DFT results

tetragonal Br$_{4}$Cs$_{5}$H [I4/m]
functional: PET-MAD-S 1.6 (machine-learned potential)
volume per atom: 46.0 A^3/atom

CuMgPtSb [F-43m]
functional: HSE06
density of states within about 0.2 eV of the Fermi energy: 0.159 states/eV per atom
Fermi velocity averaged over the Fermi surface: 7.990 10⁵ m/s

orthorhombic Ge$_{2}$N$_{2}$O [Cmc2$_{1}$]
functional: PBEsol
volume per atom: 13.9 A^3/atom
observed: volume 13.68 Å³/atom (diffraction)

monoclinic GeN$_{2}$OSi [Cm], under biaxial strain of +1.5% in the (001) plane, other dimensions fixed
functional: PBE0
theoretical minimum direct band gap: 5.945 eV

rhombohedral In [R$\bar{3}$m]
functional: r²SCAN
density of states within about 0.2 eV of the Fermi energy: 0.504 states/eV per atom
intraband plasma frequency ω$_{p}$ (isotropic average): 9.923 eV
in-plane Drude plasma frequency: 9.686 eV
bare c-axis plasma frequency ω$_{p}$,c: 10.38 eV
(ρλ)_avg over directions: 7.611 10⁻¹⁶ Ω m²
basal-plane ρλ: 7.918 10⁻¹⁶ Ω m²
observed: In (I4/mmm): plasma energy 10.9 eV (unrestricted Drude plus two-Lorentz fit)

monoclinic As$_{3}$Cu$_{2}$SbSn$_{2}$ [C2]
functional: r²SCAN
density of states within about 0.2 eV of the Fermi energy: 0.453 states/eV per atom
Hill-averaged shear modulus G$_{H}$: 15.36 GPa
modulus of elasticity (Hill average): 42.66 GPa
ν (Hill average): 0.389
longitudinal wave velocity of the polycrystalline aggregate: 3.789 km s⁻¹
polycrystalline transverse sound velocity: 1.616 km s⁻¹

tetragonal AlEuSr$_{2}$ [P4mm]
functional: PBEsol
mass density: 3.947 g/cm^3
nearest-neighbor distance averaged over all atoms: 3.426 Å
cell length a: 3.913 Å
c-axis length: 9.730 Å
⟨d⟩ from the Eu site to its 13 NNs: 3.695 Å

tetragonal As$_{4}$BGa$_{3}$ [P$\bar{4}$m2]
functional: PBEsol
remark: without LO-TO splitting
top zone-centre optical mode: 572 cm⁻¹